Simulation summary

With HSE06, we obtain for ordered K2Na0.25Li0.75As in No. 44 (same cell size and shape as K8NaLi3P4) a calculated minimum direct band gap of 1.054 eV.
With LDA, we obtain for Bi2SnHg in No. 122 a calculated E_g of 0.00 eV.
Calculations on ZnCuMo2O8 in P-1 (at 4 GPa) with r2SCAN yield a lattice parameter a of 4.726 Å, a b-axis length of 5.702 Å, a cell length c of 6.181 Å, a ρ_calc of 5.701 g/cm^3, an avg. NN distance r_NN of 1.823 Å and a shortest bond length from O to its first coordination sphere of 1.750 Å.
Calculations on C18H10O4 in No. 2 with r2SCAN+D3(BJ)-ATM yield an atomic volume of 9.9 Å³/atom. Experimentally, it has a volume of 10.14 Å³/atom (173 K, diffraction).
With PBEsol, we obtain for NbTa2SbO10 in No. 6 ((010)-plane biaxial strain: +3%) a longest Nb–X distance (X = first-shell neighbor) of 2.110 Å and an ε_zz (z normal to the (010) plane) of 0.739 %.
Calculations on ordered Rb0.5K2.5P in No. 156 with r2SCAN yield a formation enthalpy of -0.33 eV atom⁻¹.
With PBEsol, we obtain for GaCoCr4S8 in No. 216 (remark: doubtful) a near-Fermi-level density of states (DOS, window half-width ≈ 0.4 eV) of 0.474 states/eV per atom, a spin polarisation in the vicinity of the Fermi level of 50.76 % and a maximum local spin moment of 2.658 μ_B.
Calculations on ordered Pt5Al0.5Ga0.5As in No. 139 with r2SCAN yield an atomic volume of 15.7 Å³/atom.
Calculations on ZrCdSi2O7 in No. 5 with PBEsol yield a harmonic average of the effective mass of holes over crystal directions of 2.157 m_e.
Calculations on Ga4MoVTi in No. 119 with PBEsol yield a formation enthalpy of -0.30 eV atom⁻¹.
Calculations on MnTi2F9 in No. 164 with PBEsol yield an elastic stiffness constant C13 of 79.32 GPa, an elastic stiffness constant C33 of 115.7 GPa, an elastic stiffness constant C44 of 59.94 GPa, a maximum local spin moment of 4.292 μ_B, a ν_H of 0.333 and a polycrystalline P-wave velocity of 6.806 km s⁻¹.
Calculations on layered perovskite TiSr2O4 ((001)-plane biaxial strain: +0.5%) with PBEsol yield a calculated E_g of 1.94 eV. Measurements on unstrained TiSr2O4 (I4/mmm) find a band gap of 3.25 eV (powder, photoelectrochemical photocurrent spectrum).